Computed values

* SnSi4C5 (R3m): DFT (PBE) lattice constant a 3.192 Å, lattice constant c 39.44 Å, density 4.166 g/cm³, mean distance to the nearest neighbour 1.911 Å
* Bi2Ag3SbSe6 (P-3m1): DFT (r2SCAN) lattice constant a 4.146 Å, lattice constant c 19.75 Å, density 7.554 g/cm³, mean distance to the nearest neighbour 2.886 Å
* TiZnLa2O6 (R-3): DFT (PBEsol) lattice constant a 5.606 Å, lattice constant c 13.34 Å, density 6.683 g/cm³, mean distance to the nearest neighbour 2.045 Å, shortest distance from Zn to its first shell of neighbours 2.075 Å, longest distance from Zn to its first shell of neighbours 2.075 Å
* AlInAsSb (Pmm2), ε_biax = -1% in the (001) plane: DFT (PBE) lattice constant a 4.301 Å, lattice constant b 4.343 Å, lattice constant c 6.246 Å, density 4.817 g/cm³, mean distance to the nearest neighbour 2.603 Å, shortest distance from Al to its first shell of neighbours 2.535 Å
* Ru3TiO8 (P2/m): DFT (PBEsol) lattice constant a 4.526 Å, lattice constant b 3.051 Å, lattice constant c 8.989 Å, density 6.409 g/cm³, mean distance to the nearest neighbour 1.942 Å, β of the conventional cell 90.01 °
* NbBaO3 (Pm-3m), 20 GPa: DFT (r2SCAN) lattice constant a 3.980 Å, density 7.331 g/cm³, mean distance to the nearest neighbour 2.155 Å, mean distance from the Ba site to its 12 nearest neighbours 2.814 Å [measured: NbBaO3 (perovskite, Pm-3m) at ambient pressure: a = 4.093 Å (second of two samples, powder diffraction)]
* P-AuBr: PBE+D3(BJ) lattice constant a 4.206 Å, lattice constant c 12.34 Å, density 8.423 g/cm³, mean distance to the nearest neighbour 2.485 Å, shortest distance from Br to its first shell of neighbours 2.485 Å, longest distance from Br to its first shell of neighbours 2.485 Å [measured: a = 4.296, c = 12.146 Å (diffraction); AuBr (phase not stated): density = 7.9 g/cm³]
* VMoS2Se2 (P3m1): PBE+D3(BJ) lattice constant a 3.214 Å, lattice constant c 12.13 Å, density 5.645 g/cm³, mean distance to the nearest neighbour 2.415 Å, shortest distance from S to its first shell of neighbours 2.339 Å, longest distance from S to its first shell of neighbours 2.402 Å
* Hg6ZnS7 (I-4m2), at 1 GPa: DFT-LDA lattice constant a 4.036 Å, lattice constant c 40.46 Å, density 7.527 g/cm³, mean distance to the nearest neighbour 2.470 Å, shortest distance from Zn to its first shell of neighbours 2.328 Å, longest distance from Zn to its first shell of neighbours 2.328 Å
* MoWSe3Te (P3m1): PBE+D3(BJ) lattice constant a 3.334 Å, lattice constant c 12.98 Å, density 8.565 g/cm³, mean distance to the nearest neighbour 2.567 Å, shortest distance from W to its first shell of neighbours 2.537 Å, longest distance from W to its first shell of neighbours 2.711 Å
* Ga3Ag3TaY (P-4m2), ε_biax = +0.5% in the (110) plane: DFT (r2SCAN) lattice constant a 4.339 Å, lattice constant c 7.859 Å, density 9.007 g/cm³, mean distance to the nearest neighbour 2.845 Å, shortest distance from Y to its first shell of neighbours 3.006 Å, longest distance from Y to its first shell of neighbours 3.106 Å
* YSc2N3 (I4/mmm), -1.5% biaxial strain in the (110) plane: DFT (PBEsol) lattice constant a 3.259 Å, lattice constant c 13.57 Å, density 5.087 g/cm³, mean distance to the nearest neighbour 2.183 Å, shortest distance from N to its first shell of neighbours 2.135 Å, longest distance from N to its first shell of neighbours 2.338 Å
* hexagonal RbNiF3 (P63/mmc): PBE+U lattice constant a 5.924 Å, lattice constant c 14.49 Å [measured: a = 5.843, c = 14.31 Å (hexagonal, 298 K)]
* Ag3AuI4 (P3m1), -1% biaxial strain in the (0001) plane: PBE+D3(BJ) lattice constant a 4.356 Å, lattice constant c 14.74 Å, density 7.046 g/cm³, mean distance to the nearest neighbour 2.864 Å, shortest distance from Ag to its first shell of neighbours 2.862 Å, longest distance from Ag to its first shell of neighbours 2.941 Å
* MgKP (P4/nmm), ε_biax = -4.5% in the (110) plane: DFT (PBEsol) lattice constant a 4.371 Å, lattice constant c 7.185 Å, density 2.289 g/cm³, mean distance to the nearest neighbour 2.788 Å, shortest distance from Mg to its first shell of neighbours 2.587 Å, longest distance from Mg to its first shell of neighbours 2.587 Å [measured: unstrained MgKP (P4/nmm): a = 4.446, c = 7.544 Å]
* Co2NiGe6 (P-3m1), at 12 GPa: DFT-LDA lattice constant a 3.851 Å, lattice constant c 9.363 Å, density 8.457 g/cm³, mean distance to the nearest neighbour 2.331 Å, shortest distance from Ni to its first shell of neighbours 2.361 Å, longest distance from Ni to its first shell of neighbours 2.390 Å
* Ag3Cu3Sn2 (P-6m2), +1.2% uniaxial strain along [1-100]: DFT (r2SCAN) lattice constant a 5.890 Å, lattice constant c 4.470 Å, density 9.364 g/cm³, mean distance to the nearest neighbour 2.785 Å, shortest distance from Sn to its first shell of neighbours 2.827 Å, longest distance from Sn to its first shell of neighbours 2.948 Å
* GeSi3O8 (P2/m): DFT (PBE) lattice constant a 4.291 Å, lattice constant b 2.747 Å, lattice constant c 8.607 Å, density 4.663 g/cm³, mean distance to the nearest neighbour 1.803 Å, β of the conventional cell 90.29 °
* VTiP2 (Imm2): DFT (PBE) lattice constant a 3.198 Å, lattice constant b 3.262 Å, lattice constant c 11.11 Å, density 4.609 g/cm³, mean distance to the nearest neighbour 2.431 Å, shortest distance from P to its first shell of neighbours 2.389 Å
* ScGa2AlN4 (P-42m), at 16 GPa: DFT (PBEsol) lattice constant a 4.470 Å, lattice constant c 4.386 Å, density 5.066 g/cm³, mean distance to the nearest neighbour 1.892 Å, shortest distance from Ga to its first shell of neighbours 1.916 Å, longest distance from Ga to its first shell of neighbours 1.916 Å
* SnCdCu2O4 (P-3m1), uniaxial strain ε = -3% along [1-100]: DFT (PBEsol) lattice constant a 3.342 Å, lattice constant c 11.59 Å, density 6.138 g/cm³, mean distance to the nearest neighbour 1.895 Å, shortest distance from Sn to its first shell of neighbours 2.188 Å, longest distance from Sn to its first shell of neighbours 2.215 Å
* SnSiGe2 (R-3m): DFT (PBE) lattice constant a 4.148 Å, lattice constant c 41.65 Å, density 4.688 g/cm³, mean distance to the nearest neighbour 2.522 Å, shortest distance from Ge to its first shell of neighbours 2.444 Å, longest distance from Ge to its first shell of neighbours 2.675 Å
* Sr4As2O (I4/mmm), uniaxial strain ε = -1.5% along [110]: DFT (PBEsol) lattice constant a 4.793 Å, lattice constant c 16.25 Å, density 4.595 g/cm³, mean distance to the nearest neighbour 2.717 Å, shortest distance from Sr to its first shell of neighbours 2.396 Å, longest distance from Sr to its first shell of neighbours 3.097 Å [measured: unstrained Sr4As2O (I4/mmm): a = 4.831 Å]
* CdLaLiAs2 (Pmmm), 5 GPa: DFT (PBEsol) lattice constant a 3.952 Å, lattice constant b 4.108 Å, lattice constant c 6.070 Å, density 6.876 g/cm³, mean distance to the nearest neighbour 2.719 Å, mean distance from the As site to its 5 nearest neighbours 2.650 Å
* Co2Ti4Ge5 (Ibam): DFT (PBE) lattice constant a 7.797 Å, lattice constant b 16.24 Å, lattice constant c 5.114 Å
* Al6NbMo (C2/m), 8 GPa: DFT (PBEsol) lattice constant a 9.083 Å, lattice constant b 3.773 Å, lattice constant c 7.402 Å, density 5.029 g/cm³, mean distance to the nearest neighbour 2.632 Å, mean distance from the Mo site to its 12 nearest neighbours 2.732 Å
* VHfO4 (Pc), ε_biax = -0.75% in the (010) plane: DFT (PBEsol) lattice constant a 4.857 Å, lattice constant b 4.898 Å, lattice constant c 5.259 Å, density 7.841 g/cm³, mean distance to the nearest neighbour 1.890 Å, shortest distance from Hf to its first shell of neighbours 2.037 Å
* HfZrNbN3 (Imm2), +2.25% biaxial strain in the (100) plane: DFT (PBE) lattice constant a 3.146 Å, lattice constant b 4.605 Å, lattice constant c 9.867 Å, density 9.401 g/cm³, mean distance to the nearest neighbour 2.254 Å, shortest distance from Zr to its first shell of neighbours 2.276 Å
* TiFe2Co (Amm2): DFT (PBE) lattice constant a 8.475 Å, lattice constant b 4.988 Å, lattice constant c 9.278 Å
* AgMo5 (P2/m), uniaxial strain ε = +1% along [001]: DFT (PBE) lattice constant a 2.699 Å, lattice constant b 4.470 Å, lattice constant c 8.039 Å, density 10.07 g/cm³, mean distance to the nearest neighbour 2.699 Å, shortest distance from Ag to its first shell of neighbours 2.699 Å
* MgY2GeS6 (P-6m2), at 8 GPa: DFT (PBE) lattice constant a 4.124 Å, lattice constant c 14.47 Å, density 3.639 g/cm³, mean distance to the nearest neighbour 2.419 Å, shortest distance from Ge to its first shell of neighbours 2.301 Å, longest distance from Ge to its first shell of neighbours 2.381 Å
* RuPt5Ge2Si (Pm): DFT (PBE) lattice constant a 6.397 Å, lattice constant b 3.755 Å, lattice constant c 6.468 Å, density 14.91 g/cm³, mean distance to the nearest neighbour 2.440 Å, β of the conventional cell 116.4 °